DFT results

Formula  Space group  Case  Theory  Remark  Result  measured
SrZnO2  Pnma  -  HSE06  -  energy of formation -2.15 eV/atom  -
Cs₂SnAs₂Se₉  P2₁, #4  -  r2SCAN+rVV10  -  net moment 0.00 μB/atom  -
Pu₂ZnBi₄  P4̄m2, #115  -  r2SCAN  -  volume 29.2 Å³/atom  -
Ag₂PbSe₂  P3̄m1, #164  -  rev-vdW-DF2  -  volume 24.5 Å³/atom  -
La₂Mo₃O₁₂  C2/c, #15  -  r2SCAN+U  -  volume 15.2 Å³/atom  volume = 15.21 Å³/atom (diffraction)
kalsilite KAlSiO₄  P31c, #159  -  HSE06  -  computed least direct gap 6.40 eV  -
Ba2BiNbO6  R-3  (01-12) surface  band alignment in G0W0 (on r2SCAN's bands)  from the mean of two faces 2.3 eV apart  ionisation energy by G0W0 4.38 eV; electron affinity by G0W0 0.99 eV  -
Dy2Ni3Si5  Ibam  (101) surface  r2SCAN  on (101), C next to Dy and Ni, H to Dy, Ni and Si  energy of CH4's fragments side by side in r2SCAN 0.22 eV  -
ScGeSi  Cmcm  -  r2SCAN+rVV10, with faces that a learned potential relaxed and DFT didn't  -  formation energy of a 5 nm particle, from slabs that a learned potential relaxed and DFT didn't -0.391 eV per atom  -
Ti₃CoN  Cmcm, #63  (131) facet  r2SCAN  -  surface energy 2.41 J/m2  -
Pb₃₁MoSe₃₂  I4/mmm, #139  -  r2SCAN+rVV10  -  density 8.19 g/cm³; energy above competing phases 32 meV/atom; cohesive energy 3.58 eV/atom; states at Fermi level 0.10 per eV per atom  -
NaCdSbS₃  C2/c, #15  -  r2SCAN  -  density 4.15 g/cm³; energy above competing phases 10 meV/atom; cohesive energy 3.06 eV/atom  NaCdSbS3 (monoclinic): density = 4.23 g/cm³ (X-ray density)
Pr2ZnAl  P4/mmm  (102) surface  RPBE  -  adsorption energy of whole CO2 in RPBE -1.32 eV  -
InCrTeO6  P321  -  r2SCAN+U+rVV10  the magnetic order is undecided  largest atomic moment 2.44 μB; magnetisation 0.11 T; lead of parallel spins over the best other order -3 meV per magnetic atom  -
Li₂CaSiO₄  I4̄2m, #121  -  r2SCAN  -  density 2.97 g/cm³; energy above competing phases -19 meV/atom; cohesive energy 5.57 eV/atom  -
Ni3Si2  Cmcm  (100) surface, no spin  r2SCAN  -  work function 5.06 eV  -
BaMn₂Ge₂  I4/mmm, #139  (001) facet  r2SCAN  -  work function 1.60 eV  -
ZrPd₂Cu  I4/mmm, #139  -  r2SCAN  -  energy of formation -0.61 eV/atom  -
Na₃AlP₂  Ibam, #72  -  r2SCAN  -  net moment 0.00 μB/atom  -
RuAsTe  P2₁/c, #14  -  r2SCAN  -  energy of formation -0.47 eV/atom  -
In₇Te₁₀  R32, #155  elements: metals  r2SCAN  -  energy of the cheapest swap of two unlike atoms 2.17 eV  -
LiScSb  P4/nmm, #129  (111) facet  r2SCAN+rVV10  -  work function 3.77 eV  -
CaLaZn₄  Imm2, #44  -  r2SCAN+rVV10  -  computed band gap 0.00 eV  -
tetradymite-type Bi2Te2Se  R-3m  -  r2SCAN+rVV10  -  exfoliation energy 18.0 meV/Å²; depth of a free layer's highest filled level below the vacuum's 5.656 eV; net moment of a free layer 0 μB per nm²; computed excess of a free layer's least direct gap over its band gap 0.31 eV; computed excess of a free layer's band gap over the crystal's 0.61 eV  -
sudburyite (PdSb)  -  -  r2SCAN+rVV10  -  shear modulus 35 GPa; Young's modulus 95 GPa  -
GdTl  P4/mmm, #123  (111) facet  r2SCAN  -  work function 3.30 eV  -
Mg₂CdZnSe₄  I4̄2m, #121  (110) facet  r2SCAN+rVV10  -  surface energy 0.57 J/m2  -
Ag₂InGaTe₄  I4̄, #82  (100) facet  r2SCAN+rVV10  perhaps lowered by a distortion  surface energy 0.60 J/m2  -
HoMgCd  P-62m  (20-21) surface  r2SCAN  -  surface energy 1.08 J/m2  -
Cd₂ZnTe₃  Cc, #9  (010) facet  the study of adsorption in HSE06 (starting from r2SCAN+rVV10's structures)  -  adsorption energy of O by HSE06 2.14 eV; adsorption energy of S by HSE06 0.79 eV; adsorption energy of O less that of S by HSE06 1.36 eV  -
B2 NdCd  -  -  r2SCAN  -  volume 28.4 Å³/atom  -
Zr₄GeC₂  Cmcm, #63  -  r2SCAN+rVV10  -  bulk modulus 170 GPa  -